Computed values

Q: What does r²SCAN give for Cs2NbF6 (Cmcm, No. 63)?
A: The effective density of states for holes at T = 300 K is 1.7e+21 per cm³ and the separation of the two highest valence bands in the VBM spin channel is 0.00 eV.

Task: estimate the r²SCAN result for SrPdGa2Ge (Cmcm, No. 63).
Answer: size of the Pd NMR quadrupolar coupling C_Q 94.0 MHz, highest ν_NQR(Pd) 28.2 MHz, main component V_zz of the EFG tensor at Ga 2.35 ×10²¹ V/m², electric field gradient asymmetry η at the gallium nucleus 0.83, size of the Ga NMR quadrupolar coupling C_Q 9.72 MHz and highest ν_NQR(Ga) 5.39 MHz

Task: estimate the r²SCAN result for NaSrPd4 (F-43m, No. 216).
Answer: Im ε_inter at ħω = 0.5 eV 18, Im ε_inter at ħω = 0.75 eV 25, Im ε_inter at ħω = 1 eV 34, Im ε_inter at ħω = 1.25 eV 31, Im ε_inter at ħω = 1.5 eV 35 and Im ε_inter at ħω = 2 eV 16

Task: estimate the r²SCAN+SOC result for RbAgYCl5 (C2/c, No. 15).
Answer: VB spin splitting 0.00 meV, coefficient α of the SOC-induced valence-band spin splitting 0.00 eV Å, magnitude of the conduction-band spin splitting 0.00 meV and coefficient α of the linear-in-k spin splitting in the conduction band 0.00 eV Å

Task: estimate the HSE06 result for SrYF5 (P4/mmm, No. 123).
Answer: computed bandgap energy 8.58 eV

Q: What does r²SCAN give for HfNi15 (P4/mmm)?
A: The total spin magnetic moment with spin-orbit coupling is 9.29 μB per formula unit.

Task: estimate the r²SCAN result for HfZr2Bi (I-4, No. 82).
Answer: number of electrons in occupied 6p states per Bi atom 3.6 and barycentre of the filled part of the Bi 6p band referenced to the Fermi energy -3.73 eV

Q: What does r²SCAN+rVV10 give for Na2PdBr5 (Cmcm, No. 63)?
A: The Im ε_inter at ħω = 0.5 eV is 0.02, the Im ε_inter at ħω = 0.75 eV is 0.23, the Im ε_inter at ħω = 1 eV is 0.66, the Im ε_inter at ħω = 1.25 eV is 1.2, the Im ε_inter at ħω = 1.5 eV is 1.6 and the Im ε_inter at ħω = 2 eV is 4.7.

Task: estimate the r²SCAN result for Cu(SO2)2(PF6)2 (Fdd2, No. 43).
Answer: number of electrons in occupied 2p states per O atom 4.7, O 2p-band center vs. VBM (occupied states) -3.66 eV, number of electrons in occupied 2p states per F atom 5.6 and F 2p-band center vs. VBM (occupied states) -3.54 eV

Q: What does r²SCAN+rVV10 give for La6Sb2PSe3 (C2/m)?
A: The real dielectric function ε_1(633 nm) is 7.2 and the imaginary part of the dielectric constant at a wavelength of 633 nm is 3.7.

Q: What does r²SCAN give for CsTlPbF6 (P312, No. 149)?
A: The atomic volume is 23.5 Å3/atom.

Task: estimate the r²SCAN result for BaYAg2 (P4/mmm, No. 123).
Answer: colour parameter L* 67, CIELAB a* -6, CIELAB b* (+ yellow, − blue) -9 and chroma C* 11

Task: estimate the r²SCAN result for NdIr2Ge2 (P4/nmm, No. 129).
Answer: optical absorption per unit volume of a small spherical particle in water between 400 and 700 nm 18 μm²/μm³ and optical absorption per unit volume of a small spherical particle in water between 700 and 1350 nm 5.5 μm²/μm³

Task: estimate the r²SCAN+SOC result for K2AtBr (R-3m, No. 166).
Answer: VB spin splitting 0.00 meV, coefficient α of the SOC-induced valence-band spin splitting 0.00 eV Å, magnitude of the conduction-band spin splitting 0.00 meV and coefficient α of the linear-in-k spin splitting in the conduction band 0.00 eV Å

Q: What does r²SCAN give for Ca2CoIr2 (Immm, No. 71)?
A: The number of electrons in occupied 3d states per Co atom is 7.7, the barycentre of the filled part of the Co 3d band referenced to the Fermi energy is -2.61 eV, the number of electrons in occupied 5d states per Ir atom is 8.3 and the barycentre of the filled part of the Ir 5d band referenced to the Fermi energy is -2.84 eV.

Task: estimate the r²SCAN result for YPd3Au4 (I4/mmm, No. 139).
Answer: ρλ along the worst axis 24.7 ×10⁻¹⁶ Ω m²

Q: What does r²SCAN give for low-temperature trilithium arsenate?
A: The electron effective mass m* is 0.60 m0.

Task: estimate the r²SCAN+rVV10 result for the 121Sb Mössbauer effect in Sn3SbSe2 (Pnma, No. 62).
Answer: Sb isomer shift δ (vs. InSb) -0.83 mm/s, antimony nuclear quadrupole coupling e²Qq -5.35 mm/s, main component V_zz of the EFG tensor at Sb 12.2 ×10²¹ V/m² and electric field gradient asymmetry η at the antimony nucleus 0.28

Q: What does r²SCAN give for BaZn2(AsO4)2 (P2_1/c, No. 14)?
A: The formation energy per atom is -1.89 eV/atom.

Q: What does GW (G₀W₀@r²SCAN) give for PNF2 (Cmc2_1, No. 36)?
A: The computed bandgap energy is 9.66 eV.

Task: estimate the r²SCAN+rVV10 result for Ta2NbTe2S4 (P3m1, No. 156).
Answer: μ_0M 0.031 T and spin polarization P at the Fermi energy -55 %

Q: What does r²SCAN give for La2Cu4AlGe3 (P-4m2, No. 115)?
A: The number of electrons in occupied 5d states per La atom is 2.3, the barycentre of the filled part of the La 5d band referenced to the Fermi energy is -2.52 eV, the number of electrons in occupied 4f states per La atom is 0.2, the barycentre of the filled part of the La 4f band referenced to the Fermi energy is -1.88 eV, the number of electrons in occupied 3d states per Cu atom is 9.7 and the barycentre of the filled part of the Cu 3d band referenced to the Fermi energy is -3.43 eV.

Q: What does r²SCAN+SOC give for tungsten thiotetrachloride (P-1, No. 2)?
A: The VB spin splitting is 0.00 meV, the coefficient α of the SOC-induced valence-band spin splitting is 0.00 eV Å, the magnitude of the conduction-band spin splitting is 0.00 meV and the coefficient α of the linear-in-k spin splitting in the conduction band is 0.00 eV Å.

Task: estimate the r²SCAN result for Y3MgCo8 (R3m).
Answer: local magnetic moment on Mg -0.10 Bohr magnetons

Task: estimate the r²SCAN result for CoNiGa3 (Imma).
Answer: number of electrons in occupied 4p states per Ga atom 2.2 and barycentre of the filled part of the Ga 4p band referenced to the Fermi energy -4.19 eV

Task: estimate the r²SCAN result for Ti2CoIr2CuAl2 (P-4m2).
Answer: number of electrons in occupied 3d states per Ti atom 2.9, barycentre of the filled part of the Ti 3d band referenced to the Fermi energy -2.72 eV, number of electrons in occupied 3d states per Co atom 7.8, barycentre of the filled part of the Co 3d band referenced to the Fermi energy -2.40 eV, number of electrons in occupied 5d states per Ir atom 8.1 and barycentre of the filled part of the Ir 5d band referenced to the Fermi energy -3.59 eV

Q: What does r²SCAN+SOC give for K3NaCr2Cl9 (P-3m1, No. 164)?
A: The orbital moment μ_L of Cr for spins parallel to [1 0.50 −0.55] is -0.025 Bohr magnetons and the orbital moment μ_L of Cr for spins parallel to [1 0.50 0.90] is -0.018 Bohr magnetons.

Task: estimate the r²SCAN result for Ti6PtAs2 (P-62m, No. 189).
Answer: 3d-projected local density of states at the Fermi level per eV per titanium atom 0.97, 5d-projected local density of states at the Fermi level per eV per platinum atom 0.16, 4s-projected local density of states at the Fermi level per eV per arsenic atom 0.005 and 4p-projected local density of states at the Fermi level per eV per arsenic atom 0.050

Experiment gives GdFe2 (Fd-3m) a bulk modulus of 104 GPa (powder, energy-dispersive XRD in diamond anvil cell).
Q: What does r²SCAN give for C15 GdFe2 (Fd-3m, No. 227)?
A: The slope of ln(magnetic moment) vs. ln(volume) is 0.38 and the incompressibility K is 101 GPa.

Q: What does r²SCAN give for Ta5Se8 (C2/m, No. 12)?
A: The density is 9.22 g/cc.

Q: What does r²SCAN+rVV10 give for SrSb5 (C2/m, No. 12)?
A: The Fermi-level density of states is 0.37 per eV per atom.

Q: What does r²SCAN give for Ba2Rh4Sn3Bi (P-4m2, No. 115)?
A: The magnetic moment is 0.03 μ_B/atom.